Simulation summary

## rhombohedral ordered In0.5Ga0.5N [R3m], ε_[0001] = -0.5%, uniaxial
DFT (PBEsol) results
aggregate shear-wave velocity VS: 3.245 km/s
elastic Debye temperature θD: 455.6 K

## tetragonal LaPdPb2 [P4/mmm]
DFT-LDA results
aggregate shear-wave velocity VS: 1.571 km/s
elastic Debye temperature θD: 181.2 K

## rutile GeO2 [P42/mnm], +0.75% biaxial strain in the (001) plane
DFT (PBEsol) results
aggregate shear-wave velocity VS: 4.594 km/s
elastic Debye temperature θD: 716.0 K
expt.: unstrained GeO2 (rutile, P42/mnm): transverse speed of sound 4.9 km/s (298 K); unstrained GeO2 (tetragonal, P42/mnm): Debye temperature 870 K

## K2Mg2SbP [Imma]
PET-OMAD-S (machine-learned potential) results
aggregate shear-wave velocity VS: 2.428 km/s
elastic Debye temperature θD: 263.2 K

## tetragonal ordered Ga0.5Al0.5N [P4/mmm], (001)-plane biaxial strain: -1.2%
DFT (PBEsol) results
aggregate shear-wave velocity VS: 5.731 km/s
elastic Debye temperature θD: 914.5 K

## monoclinic Cu3ScGa2O6 [C2/m]
PET-OMAD-S (machine-learned potential) results
aggregate shear-wave velocity VS: 3.078 km/s
elastic Debye temperature θD: 456.6 K

## cubic ordered Sr0.25Ca0.75F2 [Pm-3m]
DFT (PBEsol) results
aggregate shear-wave velocity VS: 3.316 km/s
elastic Debye temperature θD: 457.6 K

## LiBO2 [I-42d], -0.75% biaxial strain in the (001) plane
DFT (PBEsol) results
aggregate shear-wave velocity VS: 6.283 km/s
elastic Debye temperature θD: 1076 K

## wurtzite aluminium phosphide [P63mc]
DFT (PBEsol) results
aggregate shear-wave velocity VS: 4.330 km/s
elastic Debye temperature θD: 525.3 K
expt.: AlP (F-43m): Debye temperature 687 K (300 K)

## tetragonal ordered CaMo0.5W0.5O4 [I-4]
DFT (PBEsol) results
aggregate shear-wave velocity VS: 2.527 km/s
elastic Debye temperature θD: 360.0 K

## TiV2CN2 [P-6m2]
DFT (PBEsol) results
aggregate shear-wave velocity VS: 5.840 km/s
elastic Debye temperature θD: 927.4 K

## tetragonal B2AsN [P-4m2]
DFT (PBEsol) results
aggregate shear-wave velocity VS: 6.015 km/s
elastic Debye temperature θD: 931.4 K

## tetragonal perovskite lead titanium oxide
DFT (PBEsol) results
aggregate shear-wave velocity VS: 2.418 km/s
elastic Debye temperature θD: 343.9 K
expt.: Debye temperature 337 K (polycrystal, calorimetric, specific heat)

## rhombohedral GaBAs2 [R3m], (0001)-plane biaxial strain: +2.4%
DFT (PBEsol) results
aggregate shear-wave velocity VS: 3.414 km/s
elastic Debye temperature θD: 422.7 K

## rhombohedral Zr2ScB6 [R-3m]
PET-OMAD-S (machine-learned potential) results
aggregate shear-wave velocity VS: 6.096 km/s
elastic Debye temperature θD: 924.8 K

## orthorhombic ordered Sc0.75Al0.25N [Imm2]
DFT (PBEsol) results
aggregate shear-wave velocity VS: 4.507 km/s
elastic Debye temperature θD: 649.6 K

## CuAu-ordered Ga0.5Al0.5As [P-4m2], ε_[001] = -3.6%, uniaxial
DFT (PBEsol) results
aggregate shear-wave velocity VS: 2.998 km/s
elastic Debye temperature θD: 351.8 K

## tetragonal GaAl2BN4 [I-42m]
DFT (PBEsol) results
aggregate shear-wave velocity VS: 5.891 km/s
elastic Debye temperature θD: 922.5 K

## orthorhombic ordered Sn0.75Ge0.25O2 [Immm]
DFT (PBEsol) results
aggregate shear-wave velocity VS: 3.663 km/s
elastic Debye temperature θD: 539.6 K

## orthorhombic HfTaB4 [Pmmm]
PET-OMAD-S (machine-learned potential) results
aggregate shear-wave velocity VS: 4.120 km/s
elastic Debye temperature θD: 642.0 K

## cubic ordered Zn0.75Hg0.25Te [P-43m]
DFT (PBEsol) results
aggregate shear-wave velocity VS: 1.798 km/s
elastic Debye temperature θD: 193.9 K

## Ca3MgGe2 [Pn-3m]
PET-OMAD-S (machine-learned potential) results
aggregate shear-wave velocity VS: 2.595 km/s
elastic Debye temperature θD: 282.9 K

## monoclinic Na3Y2LuS6 [C2/m]
PET-OMAD-S (machine-learned potential) results
aggregate shear-wave velocity VS: 2.618 km/s
elastic Debye temperature θD: 309.9 K

## tetragonal In2PN [P-4m2]
PET-OMAD-S (machine-learned potential) results
aggregate shear-wave velocity VS: 2.634 km/s
elastic Debye temperature θD: 323.0 K